Simulation summary

MgGa2Se4 (I-4, #82) by hybrid DFT (HSE06) => calculated band gap 3.0 eV [expt.: band gap = 2.96 eV (defect chalcopyrite-like, tetragonal, powder, 300 K, UV-Vis-NIR diffuse reflectance)]
CdP4 (P2_1/c, #14) by DD-r2SCANH with spin-orbit coupling => calculated band gap 1.0 eV [expt.: band gap = 0.91 eV]
thortveitite-type Mg2As2O7 by hybrid DFT (HSE06) => calculated band gap 5.6 eV
BaAg2Hg2O4 (P4/nbm, #125) by hybrid DFT (HSE06) => calculated band gap 1.1 eV